First-principles data

[AM05] Ga3P2As (I-4m2): computed band gap = 1.3 eV
[HSE06+D3(BJ)] SeO2 (P42/mbc), under biaxial strain of -2% in the (001) plane: computed band gap = 5.1 eV
[r2SCAN] Mg3NCl2I (Pm): computed band gap = 2.8 eV
[r2SCAN] ZnSiAs2 (I-42d), on the lattice of ZnSiP2: computed band gap = 1.1 eV; vs experiment: unstrained ZnSiAs2 (I-42d): band gap = 1.7 eV
[LDA (VWN)] Sr2TeH2 (I4/mmm): computed band gap = 1.5 eV
[HSE06] TiTa4N5 (P-6m2): computed band gap = 0.0 eV
[HSE06] Cd5CaP4 (P-3m1): computed band gap = 0.6 eV
[r2SCAN] NiAs-type TiAs (P63/mmc), +3% shear strain between [11-20] and [1-100]: computed band gap = 0.0 eV